1. NiO, (001)-oriented slab, about 8 Å thick, with Cd for the outermost Ni: WC density of states within about 0.2 eV of the Fermi level 0.470 states/eV per atom
2. TaBaO3 (#221): MACE-MPA-0 (machine-learned potential) volume 14.1 Å³ per atom
3. HfSSe (#156), two-dimensional structure, 3 layers: LDA calculated smallest direct gap 1.371 eV
4. HfSiO4 (#109): SevenNet-l3i5 (machine-learned potential) (remark: doubtful: the cell and its end members may not have kept one structure) energy of mixing from SiO2 and HfO2 in the P42/mnm structure 155.0 meV/atom
5. Ba2Sr2MoRuO8 (Amm2), neutral Ba-on-Sr antisite (site 2 of 2), 28-atom cell, from the pure elements: PBE formation energy 0.17 eV
6. tetragonal ZnF2: PBE calculated smallest direct gap 3.518 eV [measured: band gap = 7.0 eV]
7. wurtzite GaP (10-10) surface (#186), 6.7 Å film: HSE06@PBE calculated band gap 2.28 eV [measured: GaP (P63mc): band gap = 2.19 eV (nanostructure, film, 10 K, photoluminescence excitation)]
8. GaAgO2 (11-20) surface (#156), 7.8 Å film: PBEsol surface energy -0.06 J/m²